{"formula": "MgFeO₂", "sg": "R3̄m, No. 166", "xc": "optB86b-vdW", "calculated E_g [eV]": 0.00}
{"formula": "La4Cr2Os4O19", "sg": "I222", "xc": "r²SCAN", "calculated k-mesh bandgap (can be wider than the actual bandgap, values under 0.1 eV given as 0) [eV]": 0.23}
{"formula": "K₂CuLaCl₆", "sg": "Fm3̄m, No. 225", "case": "under 6 GPa pressure", "xc": "PET-OMAD-S (machine-learned potential)", "average volume per atom [A^3/atom]": 24.4}
{"formula": "TaNbAsP", "sg": "Cm", "xc": "PW91", "remark": "doubtful: it includes the strain energy of another functional's geometry", "ΔE_f [eV atom⁻¹]": -0.79}
{"formula": "wurtzite BP", "sg": "P63mc", "xc": "MACE-MPA-0 (machine-learned potential)", "elastic modulus C44 [GPa]": 81.37, "ν_H": 0.217, "H_V (empirical estimate) [GPa]": 15.35, "longitudinal wave velocity of the polycrystalline aggregate [km/s]": 9.773, "transverse sound velocity v_t of the polycrystalline aggregate [km/s]": 5.877, "θ_D^el [K]": 850.4, "measured": "BP (F-43m): Poisson's ratio 0.19, Knoop hardness 32 GPa, Debye temperature 950 K (calorimetric, T→0 limit from published cryogenic heat capacities)"}
{"formula": "NbVP₂", "sg": "Imm2, No. 44", "xc": "rVV10", "calculated E_g [eV]": 0.00}
{"formula": "MgCd₃S₂Se₂", "sg": "Cm, No. 8", "xc": "GGA-PBEsol", "ΔE_f [eV atom⁻¹]": -0.76}
{"formula": "In2TeS", "sg": "Fmmm", "case": "-0.5% biaxial strain in the (001) plane", "xc": "r²SCAN", "average volume per atom [A^3/atom]": 30.0}
{"formula": "tetragonal BaTiO₃", "xc": "GGA-PBEsol", "lattice parameter a [Å]": 3.968, "lattice constant c [Å]": 4.071, "D_calc [g/cm³]": 6.042, "average nearest-neighbor distance ⟨d_NN⟩ [Å]": 2.089, "measured": "a = 3.996, c = 4.032 Å (tetragonal perovskite, 300 K, powder XRD), density 6.02 g/cm³ (perovskite)"}
{"formula": "GeSc2SeTe3", "sg": "Imm2", "xc": "GGA-PBE", "ΔE_f [eV atom⁻¹]": -0.89}
{"formula": "Ga₄Al₃PAs₆", "sg": "R3m, No. 160", "case": "under 6 GPa pressure", "xc": "GFN1-xTB (tight binding)", "average volume per atom [A^3/atom]": 21.1}
{"formula": "Ga₃AlO₆", "sg": "Cm, No. 8", "case": "under 10 GPa pressure", "xc": "GGA-PBE", "lattice parameter a [Å]": 11.99, "b [Å]": 2.989, "lattice constant c [Å]": 5.760, "D_calc [g/cm³]": 5.503, "average nearest-neighbor distance ⟨d_NN⟩ [Å]": 1.849, "shortest Ga–neighbor distance in the first coordination shell [Å]": 1.828}
{"formula": "InGaSe₂", "case": "two-dimensional (2D) nanosheet", "xc": "r²SCAN", "remark": "without LO-TO splitting", "highest phonon wavenumber at q = 0 (without LO–TO splitting) [cm-1]": 270}
{"formula": "Mn2SeTe", "sg": "C222", "xc": "GGA-PBE", "maximum site-projected spin moment [Bohr magnetons]": 3.901}
{"formula": "NbW₃", "sg": "Fm3̄m, No. 225", "xc": "GGA-PBEsol", "lattice parameter a [Å]": 6.354, "D_calc [g/cm³]": 16.68, "average nearest-neighbor distance ⟨d_NN⟩ [Å]": 2.752}
{"formula": "diamond (C)", "case": "+3.6% shear, axes [110] and [001]", "xc": "PBE+D3(BJ)", "E_strain [meV/atom]": 13.18, "τ_shear [GPa]": 20.49}
{"formula": "zinc-blende ZnS", "sg": "F-43m", "case": "+0.8% uniaxial strain along [001]", "xc": "GGA-PBEsol", "harmonic average of the effective mass of holes over crystal directions [m_e]": 0.354, "E_strain [meV/atom]": 0.172, "applied uniaxial stress (σ > 0 for tension) [GPa]": 0.472, "measured": "unstrained ZnS (zincblende, F-43m): hole mass 0.59 m_e (300 K)"}
{"formula": "WMo₃S₈", "sg": "Pmm2, No. 25", "case": "under 1.5 GPa pressure", "xc": "PBE+D3(BJ)", "longest S bond length in the first coordination shell [Å]": 2.401, "dilatation ΔV/V [%]": -2.589}
{"formula": "YScGaN₃", "sg": "P3m1, No. 156", "xc": "PET-MAD-S 1.6 (machine-learned potential)", "K_0 [GPa]": 188}
{"formula": "Zn₇S₆Se", "sg": "R3m, No. 160", "xc": "LDA", "ΔE_f [eV atom⁻¹]": -0.90}
{"formula": "TaSiCSn", "sg": "Pmm2, No. 25", "xc": "GGA-PBEsol", "ΔE_f [eV atom⁻¹]": 0.53}
{"formula": "orthorhombic tridymite (SiO₂)", "sg": "C222₁, No. 20", "case": "(100) in-plane biaxial strain of +3%, no out-of-plane cell relaxation", "xc": "RPBE", "calculated E_g [eV]": 5.95, "measured": "unstrained SiO2 (phase not stated): band gap 9.0 eV (300 K)"}
{"formula": "zinc-blende AlN", "xc": "GGA-PBEsol", "ν_H": 0.253, "H_V (empirical estimate) [GPa]": 18.05, "longitudinal wave velocity of the polycrystalline aggregate [km/s]": 10.55, "transverse sound velocity v_t of the polycrystalline aggregate [km/s]": 6.069, "θ_D^el [K]": 916.8, "measured": "AlN (P63mc): longitudinal speed of sound 10.73 km/s (ceramic, sample density 3.254 g/cm3); AlN (hexagonal, P63mc): Poisson's ratio 0.25 (ceramic); AlN (wurtzite, P63mc): Knoop hardness 1200 kgf/mm² (300 K), transverse speed of sound 6333 m/s, Debye temperature 1150 K"}
{"formula": "Sn₂HfRuO₆", "sg": "C2/m, No. 12", "xc": "SevenNet-0 (machine-learned potential)", "remark": "without LO-TO splitting", "highest phonon wavenumber at q = 0 (without LO–TO splitting) [cm-1]": 715}
{"formula": "ZrSnCl6", "sg": "P-31m", "xc": "optB88-vdW", "harmonic average of the effective mass of holes over crystal directions [m_e]": 0.741}
{"formula": "NbW₂C₃", "sg": "P3m1, No. 156", "case": "P3m1 configuration, 17% heteroatomic pairs", "xc": "WC", "DOS near E_F (about ±0.4 eV) [states/eV per atom]": 0.525}
{"formula": "Mg3F2Br4", "sg": "I4/mmm", "case": "+2.4% biaxial strain in the (001) plane, other dimensions held", "xc": "RPBE", "calculated E_g^dir [eV]": 3.275}
{"formula": "Bi₂Te₃", "case": "two-dimensional (2D) nanosheet", "xc": "PET-OMat-S (machine-learned potential)", "ΔE_f [eV atom⁻¹]": -0.23}
{"formula": "ErNi₄Ge₁₂", "sg": "Im3̄, No. 204", "xc": "GGA-PBE", "lattice parameter a [Å]": 8.382}
{"formula": "CdI2-type MgI₂", "case": "biaxially strained by -1.6% in the (0001) plane", "xc": "r2SCAN+D3(BJ)", "remark": "without LO-TO splitting", "highest phonon wavenumber at q = 0 (without LO–TO splitting) [cm-1]": 275}
{"formula": "HfW₂Ti₅C₈", "sg": "C2/m, No. 12", "case": "+1.12% shear, axes [010] and [001]", "xc": "PET-OMat-S (machine-learned potential)", "E_strain [meV/atom]": 0.780, "τ_shear [GPa]": 2.097}
{"formula": "KNaFeF₄", "sg": "Fmm2, No. 42", "xc": "HSE", "maximum site-projected spin moment [Bohr magnetons]": 3.403}